First-principles data

## tetragonal SnPbCs2Br6 (space group No. 123), +3.6% uniaxial strain along [100]
PBE+D3(BJ) results
calculated band gap: 1.0 eV

## tetragonal Sn4SeSTe2 (space group No. 123)
DFT (LDA) results
calculated band gap: 0.0 eV

## rhombohedral GaIn3SbAs3 (space group No. 160), +1% biaxial strain in the (0001) plane
DFT-PBE results
calculated band gap: 0.0 eV

## monoclinic AlGaO3 (space group No. 8)
AM05 results
calculated band gap: 3.2 eV
observed: AlGaO3 (alloy, R-3c): band gap 6.45 eV (film, XPS energy-loss onset)

## monoclinic ordered W0.5Mo0.5Si2 (space group No. 3), +0.8% biaxial strain in the (010) plane
DFT (LDA) results
calculated band gap: 0.0 eV

## monoclinic RuPt5Ge2Si (space group No. 6), -1% biaxial strain in the (100) plane
DFT-PBE results
calculated band gap: 0.0 eV

## rhombohedral perovskite CsGeI3
HSE06@PBE results
calculated band gap: 1.0 eV
observed: band gap 1.6 eV

## tetragonal Co2MoVSi2 (space group No. 115)
DFT-PBEsol results
calculated band gap: 0.0 eV

## rhombohedral ordered AlSb0.2As0.8 (space group No. 160)
revTPSS results
calculated band gap: 0.6 eV

## tetragonal WPbLi2O6 (space group No. 83)
PBE+U results
calculated band gap: 0.0 eV

## monoclinic CSn2N4 (space group No. 6)
HSE06@PBE results
calculated band gap: 0.8 eV

## orthorhombic InCuAgIr (space group No. 47), -2.25% biaxial strain in the (001) plane, other dimensions held
WC results
calculated band gap: 0.0 eV

## cubic NaF (space group No. 225), on the lattice of AgF
DFT-HSE06 results
calculated band gap: 7.6 eV
observed: unstrained NaF (Fm-3m): band gap 11.5 eV

## berndtite (SnS2) (space group No. 164), at 1.5 GPa
DFT (LDA) results
calculated band gap: 0.9 eV
observed: SnS2 (2H polytype, hexagonal layered, P-3m1) at ambient pressure: band gap 2.25 eV (single crystal, 300 K, FTIR optical absorption)

## GaN
DFT-PBE results
calculated band gap: 1.7 eV
observed: band gap 3.39 eV (2H, 300 K)

## PbIn2ZrO6 (space group R32), at 4.5 GPa
GLLB-SC results
calculated band gap: 3.8 eV

## thortveitite-type In2Ge2O7, -1.5% biaxial strain in the (001) plane
DFT-PBEsol results
calculated band gap: 2.1 eV
observed: unstrained In2Ge2O7 (C2/m): band gap 4.43 eV

## hexagonal TiN (space group No. 187), on the lattice of WN
DFT-PBE results
calculated band gap: 0.0 eV
observed: unstrained TiN (phase not stated): band gap 0 eV (metallic, no gap)

## 10H-SiC (space group No. 156)
GFN1-xTB (tight binding) results
calculated band gap: 2.3 eV
observed: SiC (3C): band gap 2.3 eV (indirect; same value listed for 0 K and room temperature)

## hexagonal BaLiAs (space group No. 187)
GW (G0W0@LDA) results
calculated band gap: 0.8 eV

## cubic LiI (space group No. 225)
GW (G0W0@PBE) results
calculated band gap: 6.1 eV
observed: band gap 6.1 eV (rock salt, mostly low-temperature values)

## triclinic Si2GeN4 (space group No. 1), +0.5% uniaxial strain along [010]
HSE06@PBE results
calculated band gap: 5.2 eV

## monoclinic Cd2P2O7 (space group No. 12)
DFT-HSE06 results
calculated band gap: 4.7 eV

## GaSe, two-dimensional structure
DFT (LDA) results
calculated band gap: 2.2 eV